DFT results

With SevenNet-l3i5 (machine-learned potential), we obtain for the lutetium aluminum hydride LuAlH6 (R-3m) a heat of formation of -0.23 eV/atom.
With PET-OMat-S+D3(BJ) (machine-learned potential), we obtain for NaCuHgSiS4 (I-4) a polycrystalline shear modulus in the Voigt-Reuss-Hill approximation of 16.45 GPa, an isotropic Young's modulus in the Voigt–Reuss–Hill (VRH) scheme of 45.11 GPa, an elastic stiffness c11 of 75.27 GPa, an elastic stiffness c12 of 50.78 GPa, an elastic stiffness c13 of 50.45 GPa and an elastic stiffness c33 of 72.56 GPa.
With DFT (LDA), we obtain for the copper gold antimonide CuAu2Sb (Pmmm) (remark: doubtful) a DOS within ~0.2 eV of E_F of 0.382 states/eV per atom and a mean carrier speed at the Fermi energy of 9.391 10⁵ m/s.
Calculations on intermetallic Fe7Cu (Fm-3m) with EAM (force field) (remark: without LO-TO splitting) yield a top zone-centre optical mode of 267 cm-1.
With rMGGAC, we obtain for the lithium rhodium selenide LiRhSe2 (P-3m1) (remark: doubtful) a direction-averaged hole mass m_h (harmonic mean) of 0.975 m_0.
Calculations on Pb3Hg2S4Te (R3m) (under 2 GPa pressure) with DFT (r2SCAN) yield a unit-cell parameter a of 4.146 angstrom, a c lattice constant of 50.32 angstrom, a crystallographic density D_x of 8.504 g/cm3, a mean nearest-neighbour (NN) spacing of 2.889 angstrom, a distance from mercury to the closest atom in its first coordination shell of 2.799 angstrom and a distance from Hg to its farthest first-shell neighbor of 2.986 angstrom.
With PET-OMat-S (machine-learned potential), we obtain for NbIrCoAl (P42/mmc) a heat of formation of -0.44 eV/atom.
Calculations on InAl2GaP3Sb (Ima2) with hybrid DFT (HSE06) yield a theoretical energy gap of 1.29 eV.
With GFN1-xTB (tight binding), we obtain for CaTi2O4 (Cmcm) (+1% biaxial strain in the (001) plane) a DOS within ~0.4 eV of E_F of 1.320 states/eV per atom.
With WC, we obtain for ordered Hg0.2Zn0.8Te (R3m) (uniaxially strained by -1% along [0001]) a direction-averaged hole mass m_h (harmonic mean) of 0.173 m_0.
With PET-OMat-S (machine-learned potential), we obtain for the neptunium antimonide NpSb (P4/mmm) an average volume per atom of 25.8 Å3/atom. Experimentally, NpSb (Fm-3m) has a volume of 30.58 Å³/atom (diffraction).
Calculations on the cobalt platinum titanium silicide CoPtTi2Si4 (Pm) with vdW-DF-cx yield a DOS within ~0.2 eV of E_F of 0.553 states/eV per atom.
With GLLB-SC, we obtain for ordered Ge0.5Si0.5O2 (C222_1) (under biaxial strain of +1% in the (010) plane) a theoretical energy gap of 7.72 eV.
With DFT-PBEsol, we obtain for LaYO2Te (I4mm) a direction-averaged hole mass m_h (harmonic mean) of 0.457 m_0, a polycrystalline shear modulus in the Voigt-Reuss-Hill approximation of 35.97 GPa, an isotropic Young's modulus in the Voigt–Reuss–Hill (VRH) scheme of 93.77 GPa, an elastic stiffness c11 of 172.3 GPa and an elastic stiffness c12 of 43.56 GPa.
With DFT-PBEsol, we obtain for intermetallic Mn2Fe4CoNi5 (Pmm2) (uniaxially strained by -1% along [010]) an average volume per atom of 10.5 Å3/atom.
Calculations on In3Al2P3Sb2 (Imm2) (uniaxially strained by -1% along [100]) with DFT-PBEsol yield a CBM effective mass of 0.07 m_0.
With MACE-MPA-0 (machine-learned potential), we obtain for the barium titanium niobium oxide Ba2TiNbO6 (P4/mmm) a minimum optical phonon frequency ω_min at the Γ point (imaginary modes negative) of -97.75 cm-1.
With HLE17, we obtain for intermetallic Ru2RhCo4Ni (P4/mmm) a net magnetization of 1.53 μ_B/atom.
With DFT (r2SCAN), we obtain for the lanthanum tantalum germanide LaTa2Ge2 (I4/mmm) (under biaxial strain of -1.5% in the (100) plane) an average volume per atom of 20.5 Å3/atom.
With SevenNet-0 (machine-learned potential), we obtain for ordered Hg0.5Zn0.5O (R-3m) an average volume per atom of 14.2 Å3/atom.
With DFT (LDA), we obtain for F (R-3m) (at 2 GPa) (remark: doubtful) a direction-averaged hole mass m_h (harmonic mean) of 3.507 m_0.
With PET-OMat-S (machine-learned potential), we obtain for CaNiN (P42/mmc) a heat of formation of -0.71 eV/atom.
Calculations on 3R-YCuO2 (under biaxial strain of +1% in the (0001) plane) with DFT (r2SCAN) yield an E(ε) − E(0) of 1.683 meV/atom and a half-trace of the in-plane stress tensor (compression negative) of 1.945 GPa.
With hybrid DFT (HSE06), we obtain for intermetallic CoNiAl2 (Fm-3m) (constrained to the NiAgAl2 lattice) a net magnetization of 0.41 μ_B/atom.
Calculations on Zr2TiVS8 (P-3m1) (at 2 GPa) with r2SCAN+D3(BJ)+SOC yield a largest local spin magnetic moment μ_spin of 1.303 Bohr magnetons and a maximum absolute local orbital moment of 0.016 Bohr magnetons.
With WC, we obtain for intermetallic Pt3HgIn2 (P4/mmm) a DOS within ~0.2 eV of E_F of 0.453 states/eV per atom.
Calculations on NiNO2F6 (Cmmm) (constrained to the PtNO2F6 lattice) with HSE06+D3(BJ) yield a net magnetization of 0.10 μ_B/atom.
With optPBE-vdW, we obtain for CsCd4N2As (P4/mmm) an average volume per atom of 23.4 Å3/atom.
With DFT (r2SCAN), we obtain for YGa2AlN4 (C2/m) a ⟨d_NN⟩ (Ga site, 6-fold coordination) of 2.219 angstrom.
With MACE-MPA-0 (machine-learned potential), we obtain for intermetallic Ta6NbMo5 (Immm) an average volume per atom of 17.1 Å3/atom.
Calculations on A15 V3Si (Pm-3n) (shear strain of +1.5% between the [110] and [001] directions) with TM (remark: doubtful: the cell may not be fully relaxed) yield a DOS within ~0.2 eV of E_F of 1.484 states/eV per atom, an E(ε) − E(0) of 0.899 meV/atom and a shear stress τ of 1.270 GPa.
Calculations on K2MnCl4Br2 (I4/mmm) (uniaxially strained by -1.2% along [001]) with WC yield a theoretical energy gap of 0.58 eV.